Within optB88-vdW, a neutral Sb vacancy (next to 4 In) in In5Al2P4Sb3 (Cm) (42-atom cell) is found to have a computed highest occupied to lowest unoccupied eigenvalue gap of 0.000 eV.
CsTlTe(11-20) surface (P3m1) (7.5 Å slab) was studied in hybrid DFT (HSE06), where its valence band maximum below the vacuum level equals 3.56 eV.
Within hybrid DFT (HSE06), the neutral point defect v$_{\mathrm{N}}$ in RbAg$_3$CdC$_6$N$_6$ (P312) (supercell size: 34 atoms) is found to have a computed highest occupied to lowest unoccupied eigenvalue gap of 1.714 eV, a total magnetization of the cell of 1 Bohr magnetons and a largest single-site spin moment (m$_{max}$) of 0.427 Bohr magnetons.
Within hybrid DFT (HSE06), the neutral point defect C$_{\mathrm{i}}$ in Ti$_2$WTa$_2$C$_5$ (R3m) (40-atom simulation cell, with respect to the elemental phases) (remark: doubtful: it includes the strain energy of another functional's geometry) is found to have a formation energy of 5.01 eV.
The point defect Ga$_{\mathrm{Ge}}$ (4-fold site) in La$_2$Ir$_4$Ge$_3$Si (C222) (1 in every 9 substituted) was studied in SG4, where its mean density of states in a window of roughly ±0.4 eV centred on E$_F$ equals 0.545 states/eV per atom.
Within hybrid DFT (HSE06), chalcopyrite AISe(110) surface (6.4 Å slab) is found to have an E$_{vac}$ − E$_{CBM}$ of 4.00 eV.
The (100) surface of Fe3Ir8 (C2/m) (8.1 Å film) was studied in DFT (r2SCAN) (remark: doubtful: it includes the strain energy of another functional's geometry), where its E$_{surf}$ equals 3.09 J/m^2.
In2Al3Sb5 (Imm2) was studied in DFT-PBEsol, where its bulk modulus equals 49 GPa.
The point defect Ag$_{\mathrm{Pb}}$ (6-fold site) in minium (trilead tetraoxide) (1 in every 12 substituted) was studied in hybrid DFT (HSE06) (remark: doubtful: it includes the strain energy of another functional's geometry), where its substitution energy E$_{sub}$ equals 4.51 eV.
Within SevenNet-0 (machine-learned potential), GaAlSbP (Pm) is found to have a Voigt–Reuss–Hill shear modulus of 21.80 GPa, a Hill-averaged Young's modulus of 58.34 GPa, a maximum phonon frequency at Γ (simulation cell) of 371.0 cm⁻¹, an excess enthalpy over a mechanical mixture of R3m GaAlSb$_2$ and R3m GaAlP$_2$ of 60.42 meV atom⁻¹, a ν$_H$ of 0.338 and a theoretical Vickers hardness (H$_v$, empirical model) of 3.292 GPa.
Ga$_2$Al$_3$PAs$_4$ (Imm2) was studied in mBEEF, where its hole effective mass (harmonic mean over directions) equals 0.238 m_e.
strontium dioxide (SrO$_2$) (C2/c) was studied in hybrid DFT (HSE06), where its atomic volume equals 15.1 Å^3/atom. In experiments on SrO2 (I4/mmm), the volume is 13.76 Å³/atom (diffraction).
The (10-10) surface of Sc2Rh3Ga (P-3m1) (7.6 Å film) was studied in DFT (r2SCAN), where its computed bandgap energy equals 0.00 eV.
Within hybrid DFT (HSE06), Ba$_2$IrO$_4$ (I4/mmm) (remark: doubtful: it includes the strain energy of another functional's geometry) is found to have a heat of formation of -1.90 eV/atom.
The point defect Ni$_{\mathrm{V}}$ in MgVO$_3$ (Cmcm) (1 in every 6 substituted) was studied in DFT (r2SCAN), where its unit cell dimension a equals 5.250 Å, its unit cell dimension b equals 10.09 Å, its c equals 5.228 Å, its average nearest-neighbor distance at the doped site equals 1.739 Å and its relative variation of the volume per atom equals -0.098 %.
MnAl$_2$Ge(001) surface (Cmcm) (11.8 Å slab) was studied in DFT (r2SCAN) (remark: doubtful: it includes the strain energy of another functional's geometry), where its E$_{surf}$ equals 1.62 J/m^2.
Within DFT (r2SCAN), the neutral point defect v$_{\mathrm{O}}$ (next to 1 Hf and 1 Mn) in Ba$_3$Hf$_2$MnO$_9$ (P-3m1) (supercell size: 30 atoms) is found to have a total magnetization of the cell of 8 Bohr magnetons and a largest single-site spin moment (m$_{max}$) of 3.382 Bohr magnetons.
TaTi4C5 (I4/m) was studied in DFT-PBEsol, where its bulk modulus equals 284 GPa.
Within hybrid DFT (HSE06), SrCa$_5$SSe$_3$Te$_2$ (Cm) is found to have a computed bandgap energy of 2.58 eV.
Within DFT (r2SCAN), the neutral point defect v$_{\mathrm{Cr}}$ (6-fold site) in Cr$_3$GaC$_2$ (P6$_3$/mmc) (48-atom simulation cell, with respect to the elemental phases) is found to have a formation energy of 2.68 eV.
A 2D form of SbS$_2$ (C2/m) (2L) was studied in HSE06+D3 (remark: doubtful), where its valence band maximum below the vacuum level equals 5.60 eV.
The neutral point defect v$_{\mathrm{Rh}}$ in Mo$_2$IrRh (Pmm2) (supercell size: 32 atoms) was studied in DFT-PBEsol, where its mean density of states in a window of roughly ±0.4 eV centred on E$_F$ equals 0.797 states/eV per atom.
HfZrMoZn(110) surface (F-43m) (7.0 Å slab) was studied in optB88-vdW (remark: doubtful: it includes the strain energy of another functional's geometry), where its E$_{surf}$ equals 1.94 J/m^2.
Hf4CuP (P4/mcc) was studied in MACE-MPA-0 (machine-learned potential), where its atomic volume equals 18.5 Å^3/atom.